First-principles data

In the lab, unstrained SiO2 (P3221) shows a volume of 13.03 Å³/atom (diffraction).
Q: What does rSCAN give for beta-cristobalite SiO₂ (space group I4̄2d) (biaxially strained by -1% in the (001) plane)?
A: The atomic volume is 14.6 Å³/atom.

In the lab, F2Pb (Fm-3m) shows a volume of 17.38 Å³/atom (diffraction).
Task: estimate the PET-OMAD-S (machine-learned potential) result for cubic F₂Pb.
Answer: atomic volume 17.1 Å³/atom

Q: What does PBEsol give for Ru₂CuAl (space group Fm3̄m)?
A: The atomic volume is 12.8 Å³/atom.

Q: What does PET-MAD-S 1.6 (machine-learned potential) give for RuWMo₂ (space group Fm3̄m)?
A: The atomic volume is 15.3 Å³/atom.

Experiment gives MgO (Fm-3m) a volume of 9.28 Å³/atom (77 K, diffraction).
Task: estimate the PBEsol result for rock-salt MgO.
Answer: atomic volume 9.4 Å³/atom

In experiments on LiNbS2 (P63/mmc) at ambient pressure, the volume is 15.49 Å³/atom (diffraction).
Q: What does PBEsol give for 2H-LiNbS₂ (space group P6₃/mmc) (at 6 gigapascals)?
A: The atomic volume is 14.4 Å³/atom.

Q: What does MS2 give for GaBAs₂ (space group P4̄m2) (biaxially strained by +1% in the (001) plane)?
A: The atomic volume is 18.0 Å³/atom.

Measurements on GaN (P63mc) find a volume of 11.52 Å³/atom (diffraction).
Task: estimate the LDA result for wurtzite GaN (space group P6₃mc).
Answer: atomic volume 11.2 Å³/atom

Task: estimate the SCAN result for B₂AsBi (space group P4̄m2).
Answer: atomic volume 16.9 Å³/atom

Experimentally, YPt2 (Fd-3m) has a volume of 18.22 Å³/atom (diffraction).
Q: What does r2SCAN give for YPt₂ (space group Fd3̄m)?
A: The atomic volume is 18.6 Å³/atom.

Task: estimate the PBEsol result for Hf₂N₂S (space group P3̄m1).
Answer: atomic volume 13.9 Å³/atom

Experimentally, AgAlTe2 (I-42d) has a volume of 29.31 Å³/atom (diffraction).
Q: What does PBE give for chalcopyrite AgAlTe₂?
A: The atomic volume is 31.3 Å³/atom.

Experiment gives CdS (F-43m) a volume of 24.81 Å³/atom (diffraction).
Task: estimate the PBE result for CdS (space group P63/mmc).
Answer: atomic volume 21.0 Å³/atom

Q: What does PBEsol give for InBPSb (space group R3m) (biaxially strained by +1.5% in the (0001) plane)?
A: The atomic volume is 22.0 Å³/atom.

Task: estimate the GFN1-xTB (tight binding) result for B3 BeTe.
Answer: atomic volume 21.4 Å³/atom

When GaP (F-43m) is measured, the volume is 20.24 Å³/atom (diffraction).
Q: What does RPBE+SOC give for 3C-GaP?
A: The atomic volume is 21.4 Å³/atom.

In experiments on Mg (P63/mmc), the volume is 23.79 Å³/atom (diffraction).
Task: estimate the PBEsol result for alpha-Mg.
Answer: atomic volume 22.5 Å³/atom

Q: What does PET-OMAD-S (machine-learned potential) give for ZnSiN₂ (space group R3̄m) (biaxially strained by +0.8% in the (0001) plane)?
A: The atomic volume is 8.6 Å³/atom.

In the lab, CdCO3 (R-3c) shows a volume of 11.39 Å³/atom (diffraction).
Q: What does PBE give for otavite (CdCO₃) (space group R3̄c)?
A: The atomic volume is 12.1 Å³/atom.

Q: What does r2SCAN give for ZrW₃Al₂C₂ (space group P3m1)?
A: The atomic volume is 14.0 Å³/atom.

In the lab, CdSe (P63mc) shows a volume of 28.05 Å³/atom (diffraction).
Task: estimate the LAK result for wurtzite CdSe.
Answer: atomic volume 30.5 Å³/atom

Measurements on TiSi2 (Fddd) find a volume of 14.14 Å³/atom (diffraction).
Task: estimate the PBEsol result for TiSi₂ (space group I4/mcm).
Answer: atomic volume 15.7 Å³/atom

In experiments on V3Ge (Pm-3n), the volume is 13.69 Å³/atom (diffraction).
Q: What does LDA give for A15 V₃Ge (space group Pm3̄n)?
A: The atomic volume is 12.6 Å³/atom.

Task: estimate the r2SCAN result for NaNSiO (space group R3m).
Answer: atomic volume 16.3 Å³/atom